Q: What does r2SCAN+rVV10 give for K3NbTeS3 (space group Pnma)?
A: The bulk modulus B is 17 GPa.

Q: What does r2SCAN give for ZnO2 (space group Pa-3)?
A: The bulk modulus B is 164 GPa.
Measurements on ZnO2 (Pa-3) find a bulk modulus of 174 GPa (nanostructure, compression to 36 GPa at room temperature).